Computed values

When monoclinic Cd<sub>2</sub>Mg<sub>6</sub>S<sub>7</sub>Se [Cm, #8] is calculated with PET-OMAD-S (machine-learned potential), the isotropic shear modulus μ (Hill approximation) is 15.49 GPa, the Young's modulus (Voigt–Reuss–Hill average) is 42.48 GPa, the VRH Poisson's ratio is 0.371, the polycrystalline longitudinal sound velocity is 5.038 km/s, the v<sub>t</sub> (polycrystal) is 2.283 km/s and the θ<sub>D</sub> from elastic constants is 267.4 K.
We ran PET-MAD-S 1.6 (machine-learned potential) on trigonal SrGeMoO<sub>6</sub> [P312, #149] and found that its isotropic shear modulus μ (Hill approximation) is 44.02 GPa, its Young's modulus (Voigt–Reuss–Hill average) is 116.5 GPa, its single-crystal elastic constant C11 is 239.6 GPa, its single-crystal elastic constant C12 is 124.1 GPa, its single-crystal elastic constant C13 is 59.69 GPa and its single-crystal elastic constant C33 is 118.2 GPa.
When MoSiC2 [P-4m2] is calculated with MACE-MPA-0 (machine-learned potential), the isotropic shear modulus μ (Hill approximation) is 68.88 GPa, the Young's modulus (Voigt–Reuss–Hill average) is 179.8 GPa, the single-crystal elastic constant C11 is 282.9 GPa, the single-crystal elastic constant C12 is 45.44 GPa, the single-crystal elastic constant C13 is 111.5 GPa and the single-crystal elastic constant C33 is 290.8 GPa.
When CsCl-type TlI is calculated with PET-MAD-S 1.6 (machine-learned potential), the isotropic shear modulus μ (Hill approximation) is 8.77 GPa, the Young's modulus (Voigt–Reuss–Hill average) is 22.58 GPa, the single-crystal elastic constant C11 is 34.51 GPa, the single-crystal elastic constant C12 is 9.31 GPa, the single-crystal elastic constant C44 is 6.85 GPa and the VRH Poisson's ratio is 0.287.
When stishovite (SiO<sub>2</sub>) [P4<sub>2</sub>/mnm, #136] is calculated with CHGNet 0.3.0 (machine-learned potential), the isotropic shear modulus μ (Hill approximation) is 147.6 GPa, the Young's modulus (Voigt–Reuss–Hill average) is 358.3 GPa, the single-crystal elastic constant C11 is 296.5 GPa, the single-crystal elastic constant C12 is 153.2 GPa, the single-crystal elastic constant C13 is 131.9 GPa and the single-crystal elastic constant C33 is 484.7 GPa. In experiments on SiO2 (P42/mnm), the shear modulus is 220 GPa (ultrasonic sound velocities), the Young's modulus is 536.16 GPa (stishovite, 298 K, isotropic aggregate average from single-crystal elastic constants), the C11 is 453 GPa (stishovite (rutile structure), 298 K), the C12 is 211 GPa (stishovite (rutile structure), 298 K), the C13 is 192 GPa (single crystal, Brillouin scattering) and the C33 is 776 GPa (stishovite (rutile structure), 298 K).
We ran DFT (PBE) on marcasite FeTe2 [Pnnm] and found that its isotropic shear modulus μ (Hill approximation) is 70.60 GPa, its Young's modulus (Voigt–Reuss–Hill average) is 168.5 GPa, its VRH Poisson's ratio is 0.193, its polycrystalline longitudinal sound velocity is 4.870 km/s, its v<sub>t</sub> (polycrystal) is 3.003 km/s and its θ<sub>D</sub> from elastic constants is 352.0 K.
When orthorhombic Ti<sub>2</sub>VWSi<sub>8</sub> [C222, #21] is calculated with PET-MAD-S 1.6 (machine-learned potential), the isotropic shear modulus μ (Hill approximation) is 134.2 GPa, the Young's modulus (Voigt–Reuss–Hill average) is 314.7 GPa, the VRH Poisson's ratio is 0.173, the polycrystalline longitudinal sound velocity is 7.663 km/s, the v<sub>t</sub> (polycrystal) is 4.819 km/s and the θ<sub>D</sub> from elastic constants is 666.6 K.
We ran DFT (PBE) on w-BN and found that its isotropic shear modulus μ (Hill approximation) is 383.1 GPa, its Young's modulus (Voigt–Reuss–Hill average) is 856.5 GPa, its single-crystal elastic constant C11 is 926.7 GPa, its single-crystal elastic constant C12 is 129.3 GPa and its single-crystal elastic constant C13 is 58.45 GPa. In the lab, BN (cubic, F-43m) shows a shear modulus of 409 GPa (isotropic average). In the lab, BN (α, P63/mmc) shows a Young's modulus of 84.83 GPa (ceramic, 298 K, hot-pressed, parallel to pressing direction).
When tetragonal NbN [I4<sub>1</sub>md, #109] is calculated with SevenNet-0 (machine-learned potential), the isotropic shear modulus μ (Hill approximation) is 144.3 GPa, the Young's modulus (Voigt–Reuss–Hill average) is 374.6 GPa, the single-crystal elastic constant C11 is 558.5 GPa, the single-crystal elastic constant C12 is 214.7 GPa, the single-crystal elastic constant C13 is 195.2 GPa and the single-crystal elastic constant C33 is 470.6 GPa. Experiment gives NbN (hexagonal epsilon-NbN, P63/mmc) a shear modulus of 200.5 GPa (ceramic, 300 K, ultrasonic interferometry). Experiment gives NbN (ε, hexagonal, P63/mmc) a Young's modulus of 480 GPa.
We ran rigid-ion Morse (force field) on monoclinic SnSiGe<sub>2</sub>O<sub>8</sub> [C2/c, #15] and found that its isotropic shear modulus μ (Hill approximation) is 143.7 GPa, its Young's modulus (Voigt–Reuss–Hill average) is 366.3 GPa, its ω<sub>max</sub>(Γ) of the simulation cell is 957.5 1/cm, its energy relative to the P-1 ordering is 0.333 meV per atom, its VRH Poisson's ratio is 0.275 and its polycrystalline longitudinal sound velocity is 8.800 km/s.
We ran PET-OMat-S (machine-learned potential) on rhombohedral Zr<sub>3</sub>CN [R3c, #161] and found that its isotropic shear modulus μ (Hill approximation) is 96.30 GPa, its Young's modulus (Voigt–Reuss–Hill average) is 244.4 GPa, its single-crystal elastic constant C11 is 302.6 GPa, its single-crystal elastic constant C12 is 114.3 GPa, its single-crystal elastic constant C13 is 108.5 GPa and its single-crystal elastic constant C33 is 319.4 GPa.
We ran PET-MAD-S 1.6 (machine-learned potential) on trigonal CdMg<sub>2</sub>SeTe<sub>2</sub> [P3m1, #156] and found that its isotropic shear modulus μ (Hill approximation) is 14.66 GPa, its Young's modulus (Voigt–Reuss–Hill average) is 39.22 GPa, its single-crystal elastic constant C11 is 63.05 GPa, its single-crystal elastic constant C12 is 29.54 GPa, its single-crystal elastic constant C13 is 26.88 GPa and its single-crystal elastic constant C33 is 70.22 GPa.
When In5P3As2 [Imm2] is calculated with GFN1-xTB (tight binding), the isotropic shear modulus μ (Hill approximation) is 20.55 GPa, the Young's modulus (Voigt–Reuss–Hill average) is 55.47 GPa, the VRH Poisson's ratio is 0.349, the empirically predicted hardness H<sub>V</sub> is 3.104 GPa, the polycrystalline longitudinal sound velocity is 4.212 km/s and the v<sub>t</sub> (polycrystal) is 2.027 km/s.
We ran MACE-MPA-0 (machine-learned potential) on orthorhombic Fe<sub>2</sub>Co<sub>3</sub>Pd<sub>3</sub> [Pmmm, #47] and found that its isotropic shear modulus μ (Hill approximation) is 81.82 GPa and its Young's modulus (Voigt–Reuss–Hill average) is 211.9 GPa.
When tetragonal In<sub>5</sub>AlP<sub>6</sub> [P-4m2, #115] is calculated with MACE-MPA-0 (machine-learned potential), the isotropic shear modulus μ (Hill approximation) is 30.92 GPa, the Young's modulus (Voigt–Reuss–Hill average) is 81.23 GPa, the single-crystal elastic constant C11 is 122.7 GPa, the single-crystal elastic constant C12 is 34.20 GPa, the single-crystal elastic constant C13 is 60.08 GPa and the single-crystal elastic constant C33 is 98.93 GPa.
When orthorhombic Ti<sub>2</sub>N<sub>2</sub>IBr [Pmm2, #25] is calculated with DFT-LDA (remark: doubtful), the isotropic shear modulus μ (Hill approximation) is 41.74 GPa, the Young's modulus (Voigt–Reuss–Hill average) is 102.4 GPa and the VRH Poisson's ratio is 0.226.
When GaInN4Sc2 [P-42m] (with the lattice vectors of InGaAl2N4) is calculated with DFT (PBE), the isotropic shear modulus μ (Hill approximation) is 23.62 GPa, the Young's modulus (Voigt–Reuss–Hill average) is 68.77 GPa, the single-crystal elastic constant C11 is 270.5 GPa, the single-crystal elastic constant C12 is 263.7 GPa and the single-crystal elastic constant C13 is 243.7 GPa.
We ran DFT (PBE) on CuAu-ordered InGaSb<sub>2</sub> (remark: doubtful) and found that its isotropic shear modulus μ (Hill approximation) is 21.42 GPa, its Young's modulus (Voigt–Reuss–Hill average) is 54.58 GPa, its single-crystal elastic constant C11 is 69.54 GPa, its single-crystal elastic constant C12 is 21.06 GPa, its single-crystal elastic constant C13 is 29.52 GPa and its single-crystal elastic constant C33 is 62.95 GPa.
We ran SevenNet-0 (machine-learned potential) on tetragonal IrCo<sub>2</sub>Al [P4/mmm, #123] (remark: doubtful: it relaxed to a cell whose proportions differ from the given one's by over 8%) and found that its isotropic shear modulus μ (Hill approximation) is 70.93 GPa, its Young's modulus (Voigt–Reuss–Hill average) is 193.9 GPa, its single-crystal elastic constant C11 is 361.0 GPa, its single-crystal elastic constant C12 is 156.1 GPa, its single-crystal elastic constant C13 is 223.1 GPa and its single-crystal elastic constant C33 is 269.0 GPa.
When rhombohedral CdHgSe<sub>2</sub> [R3m, #160] is calculated with DFT (PBEsol), the isotropic shear modulus μ (Hill approximation) is 14.59 GPa, the Young's modulus (Voigt–Reuss–Hill average) is 40.01 GPa, the total-energy difference E − E_Pmn21 is -1.06 meV per atom, the VRH Poisson's ratio is 0.371, the polycrystalline longitudinal sound velocity is 3.228 km/s and the v<sub>t</sub> (polycrystal) is 1.460 km/s.
When rhombohedral HgZnSTe [R3m, #160] is calculated with PET-OMat-S (machine-learned potential), the isotropic shear modulus μ (Hill approximation) is 15.51 GPa, the Young's modulus (Voigt–Reuss–Hill average) is 41.42 GPa, the single-crystal elastic constant C11 is 56.84 GPa, the single-crystal elastic constant C12 is 26.84 GPa, the single-crystal elastic constant C13 is 32.53 GPa and the single-crystal elastic constant C33 is 92.39 GPa.
We ran MACE-MPA-0+D3(BJ) (machine-learned potential) on orthorhombic KLaHf<sub>2</sub>O<sub>6</sub> [Pmm2, #25] and found that its isotropic shear modulus μ (Hill approximation) is 83.84 GPa, its Young's modulus (Voigt–Reuss–Hill average) is 212.9 GPa, its VRH Poisson's ratio is 0.269, its polycrystalline longitudinal sound velocity is 5.930 km/s, its v<sub>t</sub> (polycrystal) is 3.331 km/s and its θ<sub>D</sub> from elastic constants is 459.3 K.
We ran PET-OMat-S (machine-learned potential) on Cs2PbCuBr6 [Fm-3m] and found that its isotropic shear modulus μ (Hill approximation) is 7.25 GPa, its Young's modulus (Voigt–Reuss–Hill average) is 19.75 GPa, its single-crystal elastic constant C11 is 29.98 GPa, its single-crystal elastic constant C12 is 20.93 GPa, its single-crystal elastic constant C44 is 9.94 GPa and its VRH Poisson's ratio is 0.363.
When Rb2SnPbI6 [P4/mmm] is calculated with DFT (PBEsol), the isotropic shear modulus μ (Hill approximation) is 7.44 GPa, the Young's modulus (Voigt–Reuss–Hill average) is 19.57 GPa, the single-crystal elastic constant C11 is 27.82 GPa, the single-crystal elastic constant C12 is 21.16 GPa, the single-crystal elastic constant C13 is 4.42 GPa and the single-crystal elastic constant C33 is 44.11 GPa.
When trigonal In<sub>2</sub>GaAlO<sub>4</sub> [P-31m, #162] is calculated with MACE-MPA-0 (machine-learned potential), the isotropic shear modulus μ (Hill approximation) is 64.44 GPa, the Young's modulus (Voigt–Reuss–Hill average) is 165.7 GPa, the ω<sub>max</sub>(Γ) of the simulation cell is 582.8 1/cm and the energy relative to the P-3m1 ordering is -2.213 meV per atom.
When tetragonal BeCuO<sub>2</sub> [I-42d, #122] is calculated with MACE-MPA-0 (machine-learned potential), the isotropic shear modulus μ (Hill approximation) is 52.00 GPa, the Young's modulus (Voigt–Reuss–Hill average) is 139.8 GPa, the single-crystal elastic constant C11 is 220.6 GPa, the single-crystal elastic constant C12 is 155.0 GPa, the single-crystal elastic constant C13 is 126.6 GPa and the single-crystal elastic constant C33 is 148.7 GPa.
When trigonal S [P3<sub>1</sub>21, #152] is calculated with PET-OMat-S (machine-learned potential), the isotropic shear modulus μ (Hill approximation) is 3.87 GPa, the Young's modulus (Voigt–Reuss–Hill average) is 9.57 GPa, the single-crystal elastic constant C11 is 3.08 GPa, the single-crystal elastic constant C12 is 0.88 GPa, the single-crystal elastic constant C13 is -0.33 GPa and the single-crystal elastic constant C33 is 85.09 GPa. In the lab, S (Fddd) shows a Young's modulus of 19.5 GPa. In the lab, S (orthorhombic, Fddd) shows a shear modulus of 5.3 GPa (single crystal, 298 K, isotropic average).
When orthorhombic Sc<sub>3</sub>GaN<sub>4</sub> [Pmmm, #47] is calculated with PET-OMat-S (machine-learned potential), the isotropic shear modulus μ (Hill approximation) is 126.3 GPa, the Young's modulus (Voigt–Reuss–Hill average) is 310.8 GPa, the VRH Poisson's ratio is 0.230, the polycrystalline longitudinal sound velocity is 8.625 km/s, the v<sub>t</sub> (polycrystal) is 5.107 km/s and the θ<sub>D</sub> from elastic constants is 753.5 K.
When monoclinic Hf<sub>3</sub>WGe<sub>3</sub>Si<sub>5</sub> [P2, #3] is calculated with PET-OMAD-S (machine-learned potential), the isotropic shear modulus μ (Hill approximation) is 98.33 GPa, the Young's modulus (Voigt–Reuss–Hill average) is 240.5 GPa, the VRH Poisson's ratio is 0.223, the polycrystalline longitudinal sound velocity is 5.381 km/s, the v<sub>t</sub> (polycrystal) is 3.213 km/s and the θ<sub>D</sub> from elastic constants is 423.2 K.
When CoPtNi6 [P4/mmm] is calculated with MACE-MPA-0 (machine-learned potential), the isotropic shear modulus μ (Hill approximation) is 100.1 GPa, the Young's modulus (Voigt–Reuss–Hill average) is 261.0 GPa, the single-crystal elastic constant C11 is 309.5 GPa, the single-crystal elastic constant C12 is 179.9 GPa, the single-crystal elastic constant C13 is 176.6 GPa and the single-crystal elastic constant C33 is 309.7 GPa.
When TiHf2NbO8 [Cmmm] is calculated with MACE-MPA-0 (machine-learned potential), the isotropic shear modulus μ (Hill approximation) is 83.10 GPa, the Young's modulus (Voigt–Reuss–Hill average) is 218.6 GPa, the VRH Poisson's ratio is 0.315, the polycrystalline longitudinal sound velocity is 6.584 km/s, the v<sub>t</sub> (polycrystal) is 3.421 km/s and the θ<sub>D</sub> from elastic constants is 495.2 K.
We ran MACE-MPA-0 (machine-learned potential) on orthorhombic CaMg<sub>5</sub>SnGeO<sub>2</sub> [Amm2, #38] and found that its isotropic shear modulus μ (Hill approximation) is 41.38 GPa and its Young's modulus (Voigt–Reuss–Hill average) is 102.9 GPa.